Q: What does PET-OMat-S (machine-learned potential) give for N3RuVZr (space group #174)?
A: The volume is 10.8 Å³/atom.

Task: estimate the DFT (r2SCAN) result for O8Ti3Zr (space group #71) (biaxially strained by +2% in the (001) plane).
Answer: volume 11.4 Å³/atom

Task: estimate the hybrid DFT (HSE06) result for MgCoGeO4 (space group Imma) (+0.5% biaxial strain in the (010) plane).
Answer: net magnetic moment 0.00 μB/atom

Task: estimate the PET-OMat-S (machine-learned potential) result for an isolated sheet of SeTeW (both in-plane lattice constants changed by +0.75%).
Answer: energy relative to the unstrained cell 1.415 meV/atom and mean in-plane stress, positive in tension 0.881 N/m

Experimentally, ScBO3 (R-3c) has a volume of 9.93 Å³/atom (diffraction).
Task: estimate the AM05 result for calcite-type scandium orthoborate.
Answer: volume 10.0 Å³/atom

In experiments on Ir3Pa (Pm-3m), the volume is 16.57 Å³/atom (diffraction).
Q: What does PET-MAD-S 1.6 (machine-learned potential) give for Cu3Au-type Ir3Pa?
A: The volume is 17.0 Å³/atom.

Q: What does DFT (LDA) give for AlGaIn2O4 (space group #164)?
A: The formation energy is -2.06 eV/atom.

Q: What does DFT-PBEsol give for Ti4C3N (space group R-3m)?
A: The density is 5.138 g/cm³, the mean distance to the nearest neighbour is 2.122 Å, the lattice constant a is 3.023 Å, the lattice constant c is 29.59 Å and the mean distance from the Ti site to its 6 nearest neighbours is 2.137 Å.

Q: What does DFT (r2SCAN) give for Ge6PbSn (space group #156)?
A: The formation energy is 0.16 eV/atom.

Q: What does MACE-MPA-0 (machine-learned potential) give for Cu7InO4 (space group #12) (remark: without LO-TO splitting)?
A: The highest zone-center phonon frequency is 627 cm-1.

Q: What does DFT-PBEsol give for Fe3Mn (space group #65)?
A: The formation energy is 0.04 eV/atom.

Q: What does DFT-PBEsol give for FePtNi6 (space group Fm-3m) (+2% biaxial strain in the (111) plane)?
A: The net magnetic moment is 0.87 μB/atom.

Q: What does DFT-PBEsol give for AsIn4P2Sb (space group #115) (biaxially strained by +0.75% in the (001) plane)?
A: The energy relative to the unstrained cell is 0.720 meV/atom and the mean in-plane stress, positive in tension is 0.552 GPa.

Task: estimate the WC result for AlCoN2Ti4 (space group #187) (uniaxially strained by +1.5% along [0001]).
Answer: volume 12.3 Å³/atom

Task: estimate the MACE-MPA-0 (machine-learned potential) result for PbZrSe3 (space group P4mm).
Answer: formation energy -0.86 eV/atom

Q: What does Stillinger-Weber (force field) give for Cd5S3Se2 (space group #160) (under uniaxial strain of +1.5% in the [0001] direction, other dimensions fixed)?
A: The energy relative to the unstrained cell is 2.048 meV/atom and the uniaxial stress, positive in tension is 1.658 GPa.